DFT results

We ran PBEsol on the (100) surface plane of tetragonal Sc4FeRh3 in I4/mmm, tetragonal (11.2-Å-thick slab) and found that its density of states within about 0.2 eV of the Fermi level is 0.779 states/eV per atom, its spin polarisation near the Fermi level is -16.29 % and its largest spin moment on one atom is 2.194 μB.
When the (110) surface plane of cubic VIrAl2 in Fm-3m, cubic (4.3-Å-thick slab) is calculated with PBEsol+SOC, the density of states within about 0.2 eV of the Fermi level is 1.060 states/eV per atom, the largest spin moment on one atom is 1.286 μB and the largest orbital moment on one atom, in size is 0.028 μB.
We ran vdW-DF2 on Na_Ba (site 2 of 2) in 9R-BaRuO3 in R-3m, rhombohedral (site fraction 1/6) and found that its density of states within about 0.4 eV of the Fermi level is 0.617 states/eV per atom.
When orthorhombic Fe3Ir in Pmmn, orthorhombic is calculated with PBEsol (remark: doubtful), the transverse speed of sound in a polycrystal is 3.572 km/s, the elastic Debye temperature is 528.0 K and the spin polarisation near the Fermi level is -4.83 %.
When orthorhombic BaBF5 in Amm2, orthorhombic is calculated with GW (G0W0@HSE06), the calculated band gap is 11.24 eV.
When Bi_Si in trigonal Sc6PdSi2 in P31m, trigonal (site fraction 1/6) is calculated with optB88-vdW (remark: doubtful: the cells may differ in a second way, such as a distortion that only some of them made, so their differences needn't come from the stated change), the density of states within about 0.4 eV of the Fermi level is 1.234 states/eV per atom.
We ran HSE06 on S_Br (next to 2 Bi) in Cs3Bi2Br9 perovskite (site fraction 1/18) and found that its calculated widest gap near the Fermi level is 2.301 eV, its calculated gap between filled and empty levels is 0.624 eV, its net spin moment of the cell is 1 μB and its largest spin moment on one atom is 0.241 μB. Measurements on undoped Cs3Bi2Br9 (P-3m1) find an optical gap of 2.62 eV (powder, absorption edge).
We ran HSEsol on ZrNiSi in Imm2 and found that its density of states within about 0.4 eV of the Fermi level is 0.439 states/eV per atom.